Computed values

- β-molybdenum diboride, gallium atom occupying a molybdenum lattice site, sublattice concentration 1/8: BEEF-vdW D(E) averaged from about 0.4 eV below to about 0.4 eV above EF 0.252 states/eV per atom
- CaVAs2O8 [C2/m], (100) surface, 8.0 Å film: PBEsol specific surface energy 0.78 J m⁻²
- Zn2Co2Cr [I4/mmm, No. 139], neutral zinc vacancy defect, simulation box of 25 atoms: HSE06 D(E) averaged from about 0.4 eV below to about 0.4 eV above EF 0.520 states/eV per atom
- AlGa8Sc2 [P4/mmm, No. 123], neutral aluminum vacancy defect, 44-atom supercell, referenced to the pure elements: r2SCAN (remark: doubtful) defect formation enthalpy ΔHf 0.11 eV
- SnS (tin(II) sulfide) [I4/m, No. 87], (100) surface, 16.6 Å thick film: HSE06 specific surface energy 0.05 J m⁻²
- NiO2 [R-3m]: HSE06+D3 a-axis length 2.761 angstrom, unit-cell parameter c 13.73 angstrom, density 4.984 g/cm³, avg. NN distance rNN 1.846 angstrom, mean interlayer d-spacing 4.575 angstrom
- monoclinic nickel(II) tungstate, antimony atom occupying a nickel lattice site, sublattice concentration 1/4: AM05 (remark: not the ground state) net magnetic moment of the simulation cell (spin only) 5 μ_B, highest spin magnetic moment among all atomic sites 1.389 μ_B
- SnNiSb [Pmn2_1, No. 31], (110) surface, 8.7 Å thick film: r2SCAN specific surface energy 0.75 J m⁻²
- Ti6C2O [P42/mnm]: PBEsol calculated energy band gap 0.00 eV
- Co5TaTi4 [P4/mmm, No. 123]: PBEsol magnetization M 0.23 μB/atom
- Cs2GeSeTe [P2_1/m, No. 11], (010) surface, 6.6 Å thick film: PBEsol avg. NN distance rNN 2.902 angstrom, separation of the film's two opposite outermost atomic planes 4.671 angstrom, shortest interatomic distance 2.340 angstrom
- ordered Sc0.5Al0.5N [P2/m, No. 10], zinc atom occupying an aluminum lattice site (site 1 of 3), sublattice concentration 1/8: r2SCAN calculated largest energy gap near the Fermi level 1.321 eV, calculated ε(lowest unoccupied) − ε(highest occupied) 0.000 eV
- cubic boron arsenide: PBEsol average volume per atom 13.6 Å³/atom; vs expt.: volume = 13.63 Å³/atom (diffraction)
- Ti3Sb [Pm-3m, No. 221]: LDA D(E) averaged from about 0.2 eV below to about 0.2 eV above EF 1.556 states/eV per atom, Fermi velocity averaged over the Fermi surface 2.265 10⁵ m/s
- AgCu3In [P-1], (001) surface, 18.2 Å film: N12 work function 4.00 eV
- In6AsSb5 [P4mm, No. 99], neutral arsenic-on-antimony antisite (site 2 of 5), 24-atom supercell, referenced to the pure elements: rMS-RPBEl (remark: doubtful: it includes the strain energy of another functional's geometry) defect formation enthalpy ΔHf 0.08 eV
- Cr2VScO6 [R3, No. 146], neutral scandium-on-chromium antisite (site 2 of 2), simulation box of 40 atoms: vdW-DF2 net magnetic moment of the simulation cell (spin only) 13 μ_B, highest spin magnetic moment among all atomic sites 2.643 μ_B
- Cd7MgSe6Te2 [C2, No. 5], neutral lithium in an interstitial position, simulation box of 32 atoms: HSE06 (remark: doubtful: the k-mesh, or the interpolation on it, may be too coarse) calculated largest energy gap near the Fermi level 1.429 eV
- NiYLa2 [P4mm, No. 99], (110) surface, 4.9 Å thick film: PET-OMat-S (machine-learned potential) specific surface energy 0.59 J m⁻²
- InSc2N [R-3m, No. 166], neutral native indium interstitial, 28-atom supercell, referenced to the pure elements: MACE-MPA-0 (machine-learned potential) defect formation enthalpy ΔHf 2.99 eV
- gamma′-trinickel aluminide, copper atom occupying an aluminum lattice site, sublattice concentration 1/8: r2SCAN substitutional energy 2.12 eV
- Al4Fe5Si [P4/mmm, No. 123], (110) surface, 4.0 Å thick film: vdW-DF2 spin polarization near the Fermi level -54.34 %, highest spin magnetic moment among all atomic sites 1.843 μ_B
- CdHg2Zn2S5 [R3m], In substituting for Cd, 1 in 4: r2SCAN+SOC substitutional energy 0.75 eV
- TiSn2Te6 [P-31m, No. 162]: mBEEF calculated energy band gap 0.00 eV